First-principles data

MnHgSeTe (P3m1, no. 156); SevenNet-0 (machine-learned potential) (remark: not the ground state); Voigt–Reuss–Hill shear modulus: 8.44 GPa; Young's modulus E in the Hill approximation: 23.75 GPa; elastic stiffness c11: 51.23 GPa; elastic stiffness c12: 36.60 GPa; elastic stiffness c13: 35.74 GPa; elastic stiffness c33: 67.96 GPa
MgSnN2 (P3m1, no. 156), under 10 GPa pressure; PET-OMAD-S (machine-learned potential); V/N: 13.1 A^3/atom
CaTiAsI (Pmm2); GGA-PBE; total magnetic moment per atom: 0.50 μB/atom
ordered Ta0.5Nb0.5O2 (Cmmm, no. 65), under 3 GPa pressure; GGA-PBEsol; longest O–X distance (X = first-shell neighbor): 2.062 Å; ΔV/V0: -1.114 %
ordered In0.75Ga0.25P (Cm, no. 8), ε_[001] = -0.5%, uniaxial; GGA-PBEsol; V/N: 23.9 A^3/atom
TiCrCSi (R3m, no. 160); GGA-PBEsol; formation energy from the elements: -0.46 eV atom⁻¹
Co2PtNi (C2/m); MACE-MPA-0 (machine-learned potential) (remark: without LO-TO splitting); top zone-centre optical mode: 245 1/cm
B2 CoFe; EAM (force field); V/N: 11.4 A^3/atom [measured: volume = 11.66 Å³/atom (diffraction)]
Ge4WSnO8 (P2/m); MACE-MPA-0 (machine-learned potential) (remark: doubtful: it relaxed to a cell whose proportions differ from the given one's by over 8%); lowest zone-center optical phonon frequency (negative if imaginary): 64.77 1/cm
ordered Ta0.25Nb0.75Co3 (Pmm2, no. 25), ε_[010] = -2.4%, uniaxial; GGA-PBEsol; density of states N(E) averaged over approximately EF ± 0.4 eV: 1.070 states/eV per atom; strain-induced change in total energy: 8.047 meV/atom; uniaxial stress (tension positive): -9.431 GPa
RbSn2AsBr2 (P-6m2); r²SCAN; V/N: 32.4 A^3/atom
ordered W0.5Mo0.5N (Pmm2, no. 25), (010)-plane biaxial strain: +0.5%; PET-OMAD-S (machine-learned potential); V/N: 10.1 A^3/atom
IrNi7Si8 (Cm, no. 8), under biaxial strain of +3% in the (001) plane, other dimensions fixed; PET-OMat-S (machine-learned potential); strain-induced change in total energy: 25.81 meV/atom; mean in-plane stress (negative in compression): 10.19 GPa
MgCo2O4 (Pmmn); GGA-PBE; Voigt–Reuss–Hill shear modulus: 42.82 GPa; Young's modulus E in the Hill approximation: 117.8 GPa; Poisson's ratio (Voigt–Reuss–Hill average): 0.375; speed of sound (longitudinal, polycrystalline): 6.543 km s⁻¹; isotropic aggregate VS: 2.926 km s⁻¹
cubic BaSnO3; GGA-PBE; Voigt–Reuss–Hill shear modulus: 88.78 GPa; Young's modulus E in the Hill approximation: 217.7 GPa; elastic stiffness c11: 247.1 GPa; elastic stiffness c12: 74.97 GPa; elastic stiffness c44: 90.65 GPa [measured: shear modulus = 99.9 GPa (cubic, ceramic, 298 K, about 95% dense), Young's modulus = 244 GPa (ceramic, 298 K, 95% dense)]
CoNiGeSi (Pmc2_1, no. 26), +3.6% shear deformation between [001] and [100]; GGA-PBEsol; density of states N(E) averaged over approximately EF ± 0.2 eV: 0.350 states/eV per atom
KLaZr2O6 (I-42m, no. 121), (100)-plane biaxial strain: +4.5%; PBE0@PBE; calculated band gap: 6.17 eV
Sn2ZrPbO6 (P4/mmm, no. 123); GGA-PBE; mass density: 7.048 g/cc; nearest-neighbor distance averaged over all atoms: 2.258 Å; lattice parameter a: 5.933 Å; lattice parameter c: 4.229 Å; ⟨dNN⟩ (Sn site, 12-fold coordination): 2.975 Å
MgSn3O4 (Cm, no. 8), +2.4% strain along the [001] axis, no transverse cell relaxation; PBE+D3; calculated Eg^dir: 1.366 eV
Ge3Si (P3m1), +1.2% biaxial strain in the (0001) plane; Tersoff (force field); V/N: 22.4 A^3/atom
LaBiSc2O6 (P3m1, no. 156), under 2.5 GPa pressure; LAK; calculated band gap: 2.44 eV
chalcopyrite LiInTe2; GGA-PBEsol; calculated Eg^dir: 1.458 eV [measured: band gap = 1.5 eV (tetragonal, direct)]
Mo2SSe3 (P3m1), +2% biaxial strain in the (0001) plane, other dimensions held; HSE06@PBE; calculated Eg^dir: 1.468 eV
FeGa2Te4 (P-42m), +2% biaxial strain in the (001) plane, other dimensions held; DFT-LDA; total magnetic moment per atom: 0.00 μB/atom
cubic CsPbF3 (Pm-3m, no. 221), (001)-plane biaxial strain: +1.5%; PET-OMAD-S (machine-learned potential); strain-induced change in total energy: 2.950 meV/atom; mean in-plane stress (negative in compression): 1.362 GPa
Ti3CN2 (I4/mmm), on the lattice of Hf3CN2; r²SCAN+rVV10; calculated band gap: 0.00 eV
RuCuAl (Imma, no. 74), constrained to the CoCuAl lattice; GGA-PBEsol; nearest-neighbor distance averaged over all atoms: 2.459 Å; ⟨dNN⟩ (Ru site, 6-fold coordination): 2.357 Å
ZnCl2, 2D slab; HSE06@PBE; IP: 8.94 eV
Ba4Hf3ZrO10S2 (P4mm, no. 99), (001)-plane biaxial strain: -1%; GGA-PBE; perpendicular strain ε⊥ along the (001) normal: 0.792 %
ordered Mg0.25Zn0.75Te (P3m1, no. 156); optB88-vdW; directionally averaged hole effective mass (harmonic mean): 0.233 m_0
Al4PSb2As (Pm, no. 6); GGA-PBE; directionally averaged hole effective mass (harmonic mean): 0.333 m_0
NbWSSe3 (P3m1, no. 156), (0001)-plane biaxial strain: +1%; PBE+D3(BJ); lattice parameter a: 3.352 Å; lattice parameter c: 12.42 Å; mass density: 7.501 g/cc; nearest-neighbor distance averaged over all atoms: 2.525 Å; shortest center-to-vertex distance in the S coordination polyhedron: 2.459 Å; longest S–X distance (X = first-shell neighbor): 2.459 Å